Benchmark for K2Cd2(SO4)3 (P212121)

Volume. Calculations give 14.08 Å³/atom with DFT-r2SCAN. In the lab it is 14.04 Å³/atom (diffraction).

Density. Calculations give 3.67 g/cm³ with DFT-r2SCAN. In the lab it is 3.7 g/cm³ (orthorhombic, single crystal).